Calculated properties

PW91 predicts that TiScBi2O6 in #87 (remark: doubtful: a missing or small moment may come from starting with too little spin, or none) has a D(EF) of 0.348 states/eV per atom.
PET-OMat-S (machine-learned potential) predicts that K2NaGaAs2 in Ibam (-1% biaxial strain in the (001) plane) has a strain-induced change in total energy of 0.726 meV atom⁻¹ and an average in-plane stress (tensile positive) of -0.429 GPa.
PBE+D3(BJ) gives Sn2NbS3Se3 in #156 (-1.5% isotropic strain within the (0001) plane) a strain component in the direction normal to (0001) of 1.057 %.
PET-OMat-S (machine-learned potential) predicts that Fe2CoPd in P2/m has a K0 of 162 GPa.
DFT (LDA) predicts that alpha-quartz SiO2 in P3121 has a ΔEf of -3.04 eV atom⁻¹. When it is measured, the formation enthalpy is -910.7 kJ/mol (alpha quartz, single crystal, 298.15 K).
DFT-PBE predicts that L12 InLa3 in #221 (+1% isotropic strain within the (110) plane) has a density of 6.660 g/cc, a mean NN distance of 3.564 Å, a minimum first-shell distance around La of 3.564 Å, a longest La–neighbour distance in the first coordination sphere of 3.626 Å and a strain component in the direction normal to (110) of -0.741 %.
DFT (LDA) predicts that ReWMo2O12 in Imm2 has a ΔEf of -2.25 eV atom⁻¹.
DFT-PBE predicts that Fe3Ni5Zn2 in P4/mmm (+1.5% biaxial strain in the (001) plane, other dimensions held) has a mean NN distance of 2.531 Å, a minimum first-shell distance around Fe of 2.513 Å and a longest Fe–neighbour distance in the first coordination sphere of 2.619 Å.
PET-OMat-S (machine-learned potential) predicts that AlNi2O4 in #141 (remark: not the ground state; doubtful) has an atomic volume of 9.8 Å³/atom.
DFT-PBEsol predicts that NiMnCo2Fe2 in #123 has a magnetic moment per atom of 2.15 μB per atom.
DFT-PBEsol gives Cd2As2O7 in #12 (with the lattice vectors of Mg2As2O7) (remark: without LO-TO splitting) a highest phonon wavenumber at q = 0 (without LO–TO splitting) of 1013 cm^-1.
DFT (LDA) predicts that alpha-WSi2 (remark: without LO-TO splitting) has a highest phonon wavenumber at q = 0 (without LO–TO splitting) of 451 cm^-1. In experiments on WSi2 (I4/mmm), the highest zone-centre phonon is 450 cm⁻¹ (film, Raman scattering).